trigonal Cs3Sb2Br9 by PBE -> volume 40.8 Å³/atom; vs measured: volume = 37.80 Å³/atom (diffraction)
CaMn2PAs (I4mm) by TPSS -> density of states within about 0.2 eV of the Fermi level 0.490 states/eV per atom, spin polarisation near the Fermi level -22.81 %, largest spin moment on one atom 1.678 μB
ordered WSe1.5Te0.5 (P3m1) by PBE+rVV10L -> computed band gap 0.89 eV
Hg2SSe (P3m1), +1.5% uniaxial strain along [0001], other dimensions held by rev-vdW-DF2 -> energy relative to the unstrained cell 1.518 meV/atom, uniaxial stress, positive in tension 1.135 GPa
Ag5Cl4Br (I4/mmm) by PET-OMat-S (machine-learned potential) -> bulk modulus 41 GPa
In2NAs (R3m) by PBEsol -> density of states within about 0.2 eV of the Fermi level 0.152 states/eV per atom
Ag5CuSn2 (Pmm2) by PBE -> lowest optical phonon at the zone centre (negative if imaginary) 50.11 cm⁻¹
C54 TiSi2 (Fddd), at 1.5 GPa by r²SCAN -> density of states within about 0.2 eV of the Fermi level 0.339 states/eV per atom, melting point 1854 K; vs measured: TiSi2 (C54 orthorhombic, Fddd) at ambient pressure: melting point = 1540 °C, or 1813 K
wurtzite AlN by GW (G₀W₀@PBE) -> computed band gap 5.99 eV; vs measured: band gap = 6.2 eV (adamantine, 300 K)
RhAl2 (Fm-3m), on the lattice of PtAl2 by r²SCAN -> mean distance to the nearest neighbour 2.555 Å, mean distance from the Rh site to its 8 nearest neighbours 2.555 Å
LuBiIn2O6 (P-3m1) by PBEsol -> density 8.162 g/cm³, mean distance to the nearest neighbour 2.156 Å, lattice constant a 3.646 Å, lattice constant c 12.54 Å, mean distance from the Lu site to its 6 nearest neighbours 2.294 Å
CaFeIn4 (Cmcm) by PBE -> net magnetic moment 0.00 μB/atom
SnPtTe4 (C2/m) by PBE+D3(BJ) -> volume 27.2 Å³/atom
LaPt2GeSi (Pmm2), +1.5% biaxial strain in the (100) plane by PET-OMat-S (machine-learned potential) -> volume 19.4 Å³/atom
Ba2ZrPbO6 (Fm-3m), +0.75% biaxial strain in the (111) plane by r²SCAN -> volume 15.4 Å³/atom
Cu2GaAlTe4 (I-4), +2.4% uniaxial strain along [100] by PBE -> computed band gap 0.47 eV; vs measured: Cu2GaAlTe4 (alloy, I-42d): band gap = 1.42 eV (nanostructure)